First-principles data

Within PBEsol, Cd4ZnSeTe4 in #160 (remark: without LO-TO splitting) is found to have a highest phonon wavenumber at q = 0 (without LO–TO splitting) of 189 cm⁻¹.

AgGaSTe in I212121 was studied in PET-MAD-S 1.6 (machine-learned potential) (remark: without LO-TO splitting), where its highest phonon wavenumber at q = 0 (without LO–TO splitting) equals 312 cm⁻¹.

Within PBEsol, LiRuF6 in #149 (+1% (11-20) biaxial strain) (remark: without LO-TO splitting) is found to have a highest phonon wavenumber at q = 0 (without LO–TO splitting) of 639 cm⁻¹.

As measured, AlSb (F-43m) has a highest zone-centre phonon of 319 cm⁻¹ (infrared reststrahlen reflectivity). Within HISS, AlSb (aluminum antimonide) in #136 (remark: without LO-TO splitting) is found to have a highest phonon wavenumber at q = 0 (without LO–TO splitting) of 344 cm⁻¹.

Within LDA, RbLiZnF6 in #149 (uniaxial [0001] strain of +1.5%, laterally clamped) (remark: without LO-TO splitting) is found to have a highest phonon wavenumber at q = 0 (without LO–TO splitting) of 500 cm⁻¹.

Within PBEsol, Ti2NbCu in Fm-3m (remark: without LO-TO splitting) is found to have a highest phonon wavenumber at q = 0 (without LO–TO splitting) of 238 cm⁻¹.

Within PBEsol, BaSrH3Cl in #12 (remark: without LO-TO splitting) is found to have a highest phonon wavenumber at q = 0 (without LO–TO splitting) of 1016 cm⁻¹.

ordered HgS0.25Se0.75 in #8 was studied in Stillinger-Weber (force field) (remark: without LO-TO splitting), where its highest phonon wavenumber at q = 0 (without LO–TO splitting) equals 333 cm⁻¹.

InSbO4 in Cmcm (on the lattice of InAsO4) was studied in PBEsol (remark: without LO-TO splitting), where its highest phonon wavenumber at q = 0 (without LO–TO splitting) equals 768 cm⁻¹.

Ni2Co3 in #166 was studied in MACE-MPA-0 (machine-learned potential) (remark: without LO-TO splitting), where its highest phonon wavenumber at q = 0 (without LO–TO splitting) equals 255 cm⁻¹.

Within GFN1-xTB (tight binding), ordered InAs0.8Sb0.2 in #82 (sheared by +2.4% between the [001] and [110] axes) (remark: without LO-TO splitting) is found to have a highest phonon wavenumber at q = 0 (without LO–TO splitting) of 227 cm⁻¹.

MgHfNi4 in #216 was studied in MACE-MPA-0 (machine-learned potential) (remark: without LO-TO splitting), where its highest phonon wavenumber at q = 0 (without LO–TO splitting) equals 312 cm⁻¹.

Within GFN1-xTB (tight binding), 1T-niobium diselenide (at 8 gigapascals) (remark: without LO-TO splitting) is found to have a highest phonon wavenumber at q = 0 (without LO–TO splitting) of 315 cm⁻¹.

Within r2SCAN, ordered Cs0.5Rb1.5Se in #115 (remark: without LO-TO splitting) is found to have a highest phonon wavenumber at q = 0 (without LO–TO splitting) of 108 cm⁻¹.

CuNi4Al5 in P4/mmm was studied in PET-OMat-S (machine-learned potential) (remark: without LO-TO splitting), where its highest phonon wavenumber at q = 0 (without LO–TO splitting) equals 358 cm⁻¹.

Ba2AlNbO6 (barium aluminum niobate) in #225 (+2% strain applied along the [111] axis) was studied in r2SCAN (remark: without LO-TO splitting), where its highest phonon wavenumber at q = 0 (without LO–TO splitting) equals 748 cm⁻¹.

Pt2SSe in P-4m2 (-2% uniaxial strain along [110]) was studied in r2SCAN (remark: without LO-TO splitting), where its highest phonon wavenumber at q = 0 (without LO–TO splitting) equals 427 cm⁻¹.

Within PBEsol, Y3CuSi2Al3 in #189 (remark: without LO-TO splitting) is found to have a highest phonon wavenumber at q = 0 (without LO–TO splitting) of 312 cm⁻¹.

YNi2Ge in #194 was studied in SevenNet-0 (machine-learned potential) (remark: without LO-TO splitting), where its highest phonon wavenumber at q = 0 (without LO–TO splitting) equals 226 cm⁻¹.

NbW2Pd3 in P4/mmm was studied in PBEsol (remark: without LO-TO splitting), where its highest phonon wavenumber at q = 0 (without LO–TO splitting) equals 204 cm⁻¹.

Within LDA, Ag2CdSnS4 in #6 (+4.5% strain applied along the [100] axis) (remark: without LO-TO splitting) is found to have a highest phonon wavenumber at q = 0 (without LO–TO splitting) of 335 cm⁻¹.

Within r2SCAN, BaMg4Ga2Pb in #123 (remark: without LO-TO splitting) is found to have a highest phonon wavenumber at q = 0 (without LO–TO splitting) of 236 cm⁻¹.

Mg2PbSiAs4 in #82 was studied in PBEsol (remark: without LO-TO splitting), where its highest phonon wavenumber at q = 0 (without LO–TO splitting) equals 374 cm⁻¹.

ordered Si1.5Ge0.5C3 in #8 (-0.75% (100) biaxial strain) was studied in PBEsol (remark: without LO-TO splitting), where its highest phonon wavenumber at q = 0 (without LO–TO splitting) equals 957 cm⁻¹.

Within HSE06, CdBeZn2S4 in P3m1 (on the lattice of MgBeZn2S4) (remark: without LO-TO splitting) is found to have a highest phonon wavenumber at q = 0 (without LO–TO splitting) of 619 cm⁻¹.

L10 MgIn was studied in MACE-MPA-0 (machine-learned potential) (remark: without LO-TO splitting), where its highest phonon wavenumber at q = 0 (without LO–TO splitting) equals 178 cm⁻¹.

TaPd2Al in P4/mmm (+2% biaxial strain in the (001) plane, other dimensions held) was studied in PBEsol (remark: without LO-TO splitting), where its highest phonon wavenumber at q = 0 (without LO–TO splitting) equals 273 cm⁻¹.

Within PBEsol, Re3Ag in #65 (remark: without LO-TO splitting) is found to have a highest phonon wavenumber at q = 0 (without LO–TO splitting) of 189 cm⁻¹.

Within r2SCAN, CsWBr6 in R-3m (+3% biaxial strain in the (0001) plane) (remark: without LO-TO splitting) is found to have a highest phonon wavenumber at q = 0 (without LO–TO splitting) of 228 cm⁻¹.

LiCuGa2Se2S2 in C2 (+2.4% biaxial strain in the (010) plane, other dimensions held) was studied in r2SCAN (remark: without LO-TO splitting), where its highest phonon wavenumber at q = 0 (without LO–TO splitting) equals 343 cm⁻¹.

BaIrF6 in R-3m (-0.75% biaxial strain in the (11-20) plane) was studied in r2SCAN (remark: doubtful: the cells may be in different spin or electronic states, so their differences needn't come from the stated change; without LO-TO splitting), where its highest phonon wavenumber at q = 0 (without LO–TO splitting) equals 623 cm⁻¹.

Ni2AuAg3 in #123 was studied in EAM (force field) (remark: without LO-TO splitting), where its highest phonon wavenumber at q = 0 (without LO–TO splitting) equals 214 cm⁻¹.